According to SevenNet-0 (machine-learned potential), BiLiS2 (R-3m) (ε_biax = +0.75% in the (0001) plane) has an average volume per atom of 22.0 Å^3/atom.

At the HSE06+D3(BJ) level, AgAuCl4 (C2/c) (+2% biaxial strain in the (001) plane) shows an average volume per atom of 24.4 Å^3/atom. Measurements on unstrained AgAuCl4 (C2/c) find a volume of 24.88 Å³/atom (diffraction).

According to DFT-HSE06, TaNb2Cr2Mo (Cmmm) (-1.2% biaxial strain in the (010) plane) has an average volume per atom of 15.1 Å^3/atom.

At the PET-OMAD-S (machine-learned potential) level, CuPdRhTi (Pmmm) shows an average volume per atom of 13.5 Å^3/atom.